Calculated properties

According to DFT (PBEsol), ordered Sn0.4Ge0.3Si0.3 (space group Imm2) (-4.5% equibiaxial strain in (001)) has a volume of 25 Å³ per atom.
At the rev-vdW-DF2 level, BIn2N2Sb (space group P3m1) shows a volume of 17 Å³ per atom.
At the HISS level, intermetallic EuMgBi2 (space group I4/mmm) shows a volume of 31 Å³ per atom.
According to OFR2, intermetallic HfCo4Al5 (space group P4/mmm) has a volume of 13 Å³ per atom.
At the PET-OMat-S (machine-learned potential) level, Co4Ni (space group Immm) (-0.8% biaxial strain in the (100) plane) shows a volume of 11 Å³ per atom.
At the rVV10 level, MoSeTe (space group C2/m) shows a volume of 24 Å³ per atom.
According to rVV10, C12H18Cd2Cl4N6Te2 (space group P-1) has a volume of 13 Å³ per atom.
At the HSE06+D3(BJ) level, C20H28I2O4 (space group P21/c) shows a volume of 10 Å³ per atom.
At the DFT (PBEsol) level, MgCd3S2Se2 (space group R3m) shows a volume of 21 Å³ per atom.
At the r2SCAN meta-GGA level, the indium oxide In2O3 (space group C2/m) (at 2 GPa) shows a volume of 12 Å³ per atom. When In2O3 (R-3c) at ambient pressure is measured, the volume is 12.61 Å³/atom (diffraction).
At the rVV10 level, C12H16Cl2AuN4O8 (space group P-1) shows a volume of 10 Å³ per atom.
According to PET-OMat-S (machine-learned potential), B20 CoGe (space group P213) (+1.5% equibiaxial strain in (111)) has a volume of 13 Å³ per atom.
At the DFT (PBEsol) level, Zr3O (space group P6322) (+3% biaxial strain in the (11-20) plane) shows a volume of 18 Å³ per atom. When unstrained Zr3O (R-3c) is measured, the volume is 17.83 Å³/atom (diffraction).
According to MACE-MPA-0 (machine-learned potential), the strontium gold selenide SrAuSe2 (space group C2/m) has a volume of 28 Å³ per atom.
According to DFT (PBEsol), Hf2Pt3Si4 (space group P-3m1) has a volume of 18 Å³ per atom.
At the PET-MAD-S 1.6+D3(BJ) (machine-learned potential) level, ordered In0.5Al0.5Cl3 (space group C2) (uniaxial strain ε = +0.5% along [100]) shows a volume of 24 Å³ per atom.
At the r2SCAN meta-GGA level, AsCaO6P (space group P312) shows a volume of 11 Å³ per atom.
At the rMS-RPBEl level, the hafnium titanium phosphide HfTiP (space group P-62m) (uniaxial strain ε = -0.5% along [11-20]) shows a volume of 16 Å³ per atom.
According to HSE06 hybrid DFT, TaTiVMo5 (space group I4mm) has a volume of 15 Å³ per atom.
At the DFT (PBEsol) level, Co3NiGe4 (space group Pm) shows a volume of 13 Å³ per atom.
According to r²SCAN+D3(BJ), C14H16Sb2S6 (space group P-1) (at 4 GPa) has a volume of 10 Å³ per atom.
At the DFT (PBEsol) level, intermetallic Sc2CrNi9 (space group P4/mmm) (uniaxial strain ε = +1% along [001]) shows a volume of 12 Å³ per atom.
According to r2SCAN meta-GGA, C2In12NP3 (space group P1) (-1.2% equibiaxial strain in (001)) has a volume of 20 Å³ per atom.
According to HSE06 hybrid DFT, ordered RbTe0.75Se0.25 (space group Pm) (-3% equibiaxial strain in (001)) has a volume of 38 Å³ per atom.